First-principles data

| Crystal | Space group | System | Theory | Remark | Result | measured |
|---|---|---|---|---|---|---|
| GeSiP2 | - | sheet | PBE+D3(BJ) | - | CBM depth below vacuum 4.02 eV | - |
| MgZnW2O8 | P2 | Ta substituting for W (site 2 of 2), 1 in 4 | B3LYP | - | calculated energy of the lowest unoccupied state relative to the highest occupied state 0.000 eV; cell spin magnetic moment 1 μB; maximum site-projected spin moment 0.150 μB | - |
| Bi2Sb2SeTe5 | - | neutral Bi vacancy (V_Bi) (next to 1 Se and 5 Te) in a sheet, 20-atom simulation cell, with respect to the elemental phases | SevenNet-l3i5 (machine-learned potential) | - | E_f 1.48 eV | - |
| Sn(0001) | P6_3/mmc, No. 194 | H-capped slab of thickness 23.0 Å | PBE | doubtful | density of electronic states g(E) within roughly 0.2 eV on either side of the Fermi level 0.030 states/eV per atom | - |
| BN | P-6m2, No. 187 | - | PBE0@PBE | - | calculated direct band gap 6.559 eV | BN (hexagonal (layered), P63/mmc): smallest direct gap 6.42 eV (film, 300 K, photocurrent excitation spectroscopy) |
| Ir2PdNiSi2Ge2 | Pm, No. 6 | - | MACE-MPA-0 (machine-learned potential) | - | ΔH_mix relative to Ir2PdNiSi4 (Pm) and Ir2PdNiGe4 (Pm) 35.97 meV per atom | - |
| bcc K | - | substitutional La (La_K), substitution level 1/32 | PBE | doubtful | density of electronic states g(E) within roughly 0.4 eV on either side of the Fermi level 1.276 states/eV per atom | - |
| Y2AsPO8 | I-4m2, No. 119 | - | MACE-MPA-0+D3(BJ) (machine-learned potential) | - | Voigt–Reuss–Hill shear modulus 57.37 GPa; VRH Young's modulus 151.3 GPa; maximum zone-centre vibrational frequency of the computational cell 988.4 cm^-1; Hill-averaged Poisson ratio 0.318; polycrystalline P-wave velocity 6.959 km s⁻¹; polycrystalline shear wave velocity 3.592 km s⁻¹ | - |